Experimentally, unstrained SrMnSb2 (orthorhombic Pnma) has an ordered moment of 3.8 μB (for Mn, neutron diffraction). When tetragonal SrMnSb2 in P4/nmm (-0.75% (001) biaxial strain) is calculated with TPSS, the maximum atom-resolved spin moment is 3.801 μB.
We ran DFT (PBEsol) on tetragonal CdZn4S2Se3 in I-4m2 (remark: without LO-TO splitting) and found that its ω_max(Γ) is 308 cm-1.
When rhombohedral CsNaInBi in R3m is calculated with PET-OMat-S (machine-learned potential), the ΔE_f is -0.3 eV atom⁻¹.
When rhombohedral SrAg3 in R-3m is calculated with DFT (PBEsol), the lowest q = 0 optical phonon frequency ν_opt (minus sign if imaginary) is 47.94 cm-1.
We ran DFT (r2SCAN) on orthorhombic HfTiN2 in Pmmn (in the HfZrN2 lattice) and found that its near-Fermi-level density of states (DOS, window half-width ≈ 0.2 eV) is 0.390 states/eV per atom.
We ran DFT (r2SCAN) on BaLaTi2N5 in P4/mmm (+1.5% uniaxial strain along [001], other dimensions held) and found that its near-Fermi-level density of states (DOS, window half-width ≈ 0.2 eV) is 0.574 states/eV per atom, its strain-induced change in total energy is 2.119 meV atom⁻¹ and its applied uniaxial stress (σ > 0 for tension) is 3.460 GPa.
We ran r2SCAN+rVV10 on BN in P-6m2 (remark: doubtful: the k-points may have missed a band edge, or a crossing of bands) and found that its m_e* is 0.79 m_0.
When tetragonal TbMnSb2 in P4/nmm is calculated with hybrid DFT (HSE06), the computed band gap is 0.0 eV.
We ran hybrid DFT (HSE06) on cubic YbPt in Pm-3m (-1.2% (111) biaxial strain) (remark: doubtful) and found that its computed E_g^dir is 0.561 eV.
We ran SCAN+rVV10 on rhombohedral Sc4Ir3 in R-3m (remark: doubtful: it includes the strain energy of another functional's geometry) and found that its ΔE_f is -1.0 eV atom⁻¹.
When tetragonal ZnAl2SiN4 in I-42m is calculated with hybrid DFT (HSE06), the computed band gap is 4.5 eV.
When TiMnO3-II (-1.6% (0001) biaxial strain) is calculated with MACE-MPA-0 (machine-learned potential), the strain-induced change in total energy is 6.073 meV atom⁻¹ and the avg. in-plane stress (+ = tension) is -5.351 GPa.
When rhombohedral Ta2Si6C7Ge in R3m is calculated with DFT (r2SCAN), the computed band gap is 0.0 eV.
We ran HSEsol on tetragonal magnesium indium telluride in I422 (at 4 GPa) and found that its computed band gap is 0.0 eV.
We ran DFT (r2SCAN) on hexagonal CoCuBi3 in P6_3mc (in the CoCuSn3 lattice) and found that its mean nearest-neighbor separation is 2.588 Å and its average distance from the Bi site to the atoms in its nearest-neighbour shell is 2.673 Å.
When rhombohedral Ba3NiO4 in R-3c is calculated with vdW-DF, the maximum atom-resolved spin moment is 1.256 μB.
We ran MS2 on trigonal Ba3FeSn2O9 in P-3m1 (at 10 GPa) and found that its near-Fermi-level density of states (DOS, window half-width ≈ 0.4 eV) is 0.095 states/eV per atom, its spin polarization near the Fermi level is 83.75 % and its maximum atom-resolved spin moment is 3.351 μB.
When trigonal Hf3Ta2NbN6 in P3m1 is calculated with DFT (PBEsol), the mean atomic volume is 11 Å^3/atom.
We ran AM05 on tetragonal Ba4Mg3Al in P4/mmm and found that its near-Fermi-level density of states (DOS, window half-width ≈ 0.2 eV) is 0.821 states/eV per atom.
When orthorhombic Sc2NiC4 in Ibam is calculated with DFT (r2SCAN), the mean atomic volume is 11 Å^3/atom.
We ran BEEF-vdW on tetragonal NbRuN in P4/nmm and found that its ΔE_f is -0.6 eV atom⁻¹.
When a sheet of W2S3Te is calculated with hybrid DFT (HSE06) (remark: doubtful), the ionization energy is 6.2 eV.
We ran DFT (PBEsol) on cubic Mg2RuH6 in Fm-3m (+2% uniaxial strain parallel to [111]) and found that its strain-induced change in total energy is 1.037 meV atom⁻¹ and its applied uniaxial stress (σ > 0 for tension) is 2.632 GPa.
When CdSnZn2O4 in P2/m (on the lattice of MgSnZn2O4) is calculated with DFT (r2SCAN), the computed E_g^dir is 1.457 eV.
When tetragonal Fe2CrCSn in P4/mmm is calculated with rVV10 (remark: doubtful), the mean atomic volume is 12 Å^3/atom.
When monoclinic C14H8O2 in P2_1/c (at 1.5 GPa) is calculated with HSE06+D3, the m_e* is 2.34 m_0.
When monoclinic Mn2Ag2AsS6 in C2/m (AFM, alternating (001) planes) is calculated with DFT (r2SCAN), the maximum atom-resolved spin moment is 3.285 μB.
When tetragonal CdZn4S3Se2 in I-4m2 is calculated with DFT (r2SCAN), the directionally averaged hole effective mass (harmonic mean) is 0.389 m_0.
As measured, CsSnI2Br (phase not stated) has an optical gap of 1.37 eV (Tauc plot). When CsSnI2Br in Pmmm (started as P21/m) is calculated with HSE06@PBE, the computed band gap is 2.1 eV.
When monoclinic W4S4Te3Se in Cm is calculated with PET-MAD-S 1.6+D3(BJ) (machine-learned potential), the mean atomic volume is 21 Å^3/atom.
We ran PET-OMAD-S (machine-learned potential) on tetragonal Sc3Cu2Zn in P4/mmm and found that its lowest q = 0 optical phonon frequency ν_opt (minus sign if imaginary) is 102.4 cm-1.
When CaSnC2O6 in R-3 (+3% biaxial strain in the (0001) plane) is calculated with DFT (r2SCAN) (remark: doubtful), the m_e* is 1.59 m_0.